Computed values

BaTiS3 (space group P63mc) | HSE | theoretical electronic band gap 0.7 eV [measured: BaTiS3 (quasi-1D hexagonal, P63cm): band gap = 0.35 eV (polarised infrared transmission)]
AlBeAgO3 (space group R3m) | r²SCAN | density 5.55 g/cc | ΔE vs. competing phases 15 meV/atom | crystal binding energy relative to isolated atoms 5.56 eV per atom
Li2HgCl4 (space group I-42m) | r2SCAN+rVV10 | total (electronic + ionic) dielectric constant 6
NbCu2KS4 (space group Ama2) | HSE | theoretical electronic band gap 2.7 eV